Computed values

NiK2O2 (I4/mmm), (001) biaxial strain, ε∥ = -3%, ε⊥ = 0 | PBEsol | net magnetic moment 0.40 μB per atom
Li2FeTe2 (P-4m2), spins ferromagnetic | PBE | formation energy -0.48 eV per atom
CdIn2Ge2 (I41/amd) | WC | density of states within about 0.2 eV of the Fermi level 0.453 states/eV per atom
Ag2CO3 (C2/m) | PBE | volume 14.0 Å³ per atom [experimental value: Ag2CO3 (P21/m): volume = 12.57 Å³/atom (diffraction)]
L12 AuNi3 | PBEsol (remark: without LO-TO splitting) | highest zone-center phonon frequency 259 cm⁻¹
LuPt2Si2 (I4/mmm) | r²SCAN | volume 16.7 Å³ per atom [experimental value: volume = 16.67 Å³/atom (diffraction)]
SnNiBaTe4 (I-4), under biaxial strain of -0.75% in the (001) plane | PBE | lattice constant a 9.030 Å | lattice constant c 5.478 Å | density 6.135 g/cm³ | mean distance to the nearest neighbour 2.753 Å | shortest distance from Ni to its first shell of neighbours 2.564 Å | longest distance from Ni to its first shell of neighbours 2.739 Å
NbBiS2Se2 (P3m1) | PBE+D3(BJ) | density of states within about 0.2 eV of the Fermi level 0.795 states/eV per atom
PdSn4 (Ccce), -1.5% uniaxial strain along [001] | SevenNet-l3i5 (machine-learned potential) | volume 24.7 Å³ per atom [experimental value: unstrained PdSn4 (Ccce): volume = 23.55 Å³/atom (diffraction)]
SnNaSb (P4/nmm) | PBE | shear modulus (Hill average) 2.54 GPa | Young's modulus (Hill average) 7.35 GPa | elastic constant C11 34.29 GPa | elastic constant C12 20.25 GPa | elastic constant C13 18.25 GPa | elastic constant C33 31.23 GPa
VTa3O10 (Pm), pressure: 6 GPa | LDA | longest distance from Ta to its first shell of neighbours 2.226 Å | change in volume -5.472 %
CuSrBaO3 (Imm2), under biaxial strain of +1% in the (001) plane | PBE | lattice constant a 3.752 Å | lattice constant b 4.138 Å | lattice constant c 12.86 Å | density 5.598 g/cm³ | mean distance to the nearest neighbour 2.181 Å | shortest distance from O to its first shell of neighbours 1.920 Å
MnNi6O8 (R-3m), under biaxial strain of +1% in the (0001) plane | PBE | mean in-plane stress, positive in tension 2.462 GPa
NbNaO3 (R3m), (11-20) biaxial strain, ε∥ = +3.6%, ε⊥ = 0 | PET-OMat-S (machine-learned potential) | energy relative to the unstrained cell 23.92 meV/atom | mean in-plane stress, positive in tension 7.050 GPa
PtV2P2Br2 (C2/m) | SevenNet-l3i5 (machine-learned potential) | shear modulus (Hill average) 33.13 GPa | Young's modulus (Hill average) 87.83 GPa
FeSi-type CoSi | PBEsol | shear modulus (Hill average) 128.0 GPa | Young's modulus (Hill average) 326.4 GPa | elastic constant C11 407.2 GPa | elastic constant C12 158.6 GPa | elastic constant C44 130.6 GPa | Poisson's ratio (Hill average) 0.275 [experimental value: C11 = 345.3 GPa (single crystal, 300 K), C12 = 133.2 GPa (single crystal, 6.5 K, sound velocities), C44 = 115.9 GPa (single crystal, 300 K)]
Sb2Te3 (Pnma) | PBE+D3(BJ) | hole mass (harmonic mean over directions) 1.321 m_e [experimental value: Sb2Te3 (trigonal, R-3m): hole mass = 0.34 m_e (density-of-states)]
ordered Na0.75Li0.25Cl (P-43m) | MS2 (remark: doubtful) | hole mass (harmonic mean over directions) 2.370 m_e
CoAg2Cu (R3m), -2% uniaxial strain along [0001] | EAM (force field) | energy relative to the unstrained cell 2.927 meV/atom | uniaxial stress, positive in tension -3.242 GPa
rock-salt NbC (Fm-3m) | PBE | elastic constant C44 173.4 GPa | Poisson's ratio (Hill average) 0.220 | longitudinal speed of sound in a polycrystal 8.653 km/s | transverse speed of sound in a polycrystal 5.185 km/s | elastic Debye temperature 762.0 K [experimental value: C44 = 150 GPa (rock salt, single crystal), Poisson's ratio = 0.21 (fcc), Debye temperature = 742 K (from elastic constants, per gram-atom basis, average or preferred value)]
MgSiO3 (C2/m), under biaxial strain of +4.5% in the (001) plane | GLLB-SC | calculated smallest direct gap 7.605 eV [experimental value: unstrained MgSiO3 (enstatite, Pbca): band gap = 8.8 eV (300 K, normal-incidence specular reflectance)]
Mn2PBiS6, sheet | r²SCAN | density of states within about 0.2 eV of the Fermi level 0.304 states/eV per atom | spin polarisation near the Fermi level 100 % | largest spin moment on one atom 3.832 μB
Zr3TiO8 (Pmmm) | PBEsol | volume 10.4 Å³ per atom
Ti2ZrMoGe4 (C2/m) | LDA (VWN) | density of states within about 0.2 eV of the Fermi level 0.552 states/eV per atom
Nb2WMoSe8 (Pmm2), -0.5% biaxial strain in the (010) plane | GFN1-xTB (tight binding) | density of states within about 0.4 eV of the Fermi level 0.601 states/eV per atom | energy relative to the unstrained cell 0.323 meV/atom | mean in-plane stress, positive in tension -0.622 GPa
InCaAs (P-62m) | HSE06 | calculated band gap 0.00 eV
Nb3W (P4/mmm), under biaxial strain of -0.8% in the (100) plane | PET-OMat-S (machine-learned potential) (remark: without LO-TO splitting) | highest zone-center phonon frequency 239 cm⁻¹
In2AlSb3 (P3m1) | PET-OMAD-S (machine-learned potential) | volume 32.7 Å³ per atom
In2SrAs2 (P6_3/mmc), under uniaxial strain of -1.2% in the [11-20] direction | MACE-MPA-0 (machine-learned potential) | volume 29.2 Å³ per atom
ReTiNb2 (P2/m) | PW91 | density of states within about 0.2 eV of the Fermi level 1.061 states/eV per atom
ordered ZnS0.4Se0.6 (I-4m2), (100) biaxial strain, ε∥ = +1.5%, ε⊥ = 0 | HSE06 | calculated smallest direct gap 2.373 eV [experimental value: ZnS0.4Se0.6 (alloy, F-43m): band gap = 2.83 eV (film, optical transmittance)]
AlNiCoRe (P4mm) | SevenNet-l3i5 (machine-learned potential) (remark: without LO-TO splitting) | highest zone-center phonon frequency 356 cm⁻¹